First-principles data

| Crystal | Space group | Theory | Formation energy [eV/atom] | measured |
|---|---|---|---|---|
| sodium yttrium fluoride | R-3m | PET-MAD-S 1.6 (machine-learned potential) | -3.97 | NaYF4 (alloy, P-6): formation enthalpy = -2311 kJ/mol (298 K, oxide melt solution calorimetry) |